Simulation summary

Sn2NaAs2 in R-3m by PBEsol => cell volume per atom 25 Å3/atom [experimental value: volume = 25.55 Å³/atom (diffraction)]
ZrHfSi2O8 in P2 by r2SCAN => electron effective mass 1.61 m_e
CO2 in C2221 by PBE => softest optical mode frequency at q = 0 (negative if unstable) -119.7 cm-1
pilsenite (Bi4Te3) by PET-OMat-S (machine-learned potential) => E_form -0.2 eV per atom